Computed values

When Pb2HfRuO6 in P4/mmm, tetragonal is calculated with PBE, the volume is 13 Å³ per atom.

We ran PBEsol on ordered PtGe0.5Si0.5 in Pmc21, orthorhombic and found that its volume is 16 Å³ per atom.

When Cu4MnCdSn2S8 in Amm2 is calculated with LDA, the volume is 20 Å³ per atom.

We ran PBE on Lu3ScAu4Sn4 in P-43m, cubic and found that its volume is 24 Å³ per atom.

When InGa2AlSb2As2 in Cm is calculated with SevenNet-l3i5 (machine-learned potential), the volume is 28 Å³ per atom.

We ran LDA on Sc2AlN3 in I4/mmm, tetragonal and found that its volume is 10 Å³ per atom.

We ran PBEsol on InGaSbBi in R3m, rhombohedral and found that its volume is 33 Å³ per atom.

When ordered Ta0.75Nb0.25NO in P1, triclinic is calculated with PBE, the volume is 14 Å³ per atom.

In experiments on CuGaS2 (I-42d), the volume is 18.75 Å³/atom (diffraction). When chalcopyrite copper thiogallate in I-42d, tetragonal is calculated with rev-vdW-DF2, the volume is 19 Å³ per atom.

When ordered MoSe1.5Te0.5 in Cm, monoclinic is calculated with LDA, the volume is 21 Å³ per atom.

When ordered In0.2Ga0.8Sb in R3m, rhombohedral is calculated with PBE, the volume is 31 Å³ per atom.

When lutetium orthoaluminate (LuAlO3) in R32, rhombohedral is calculated with MACE-MPA-0 (machine-learned potential), the volume is 11 Å³ per atom.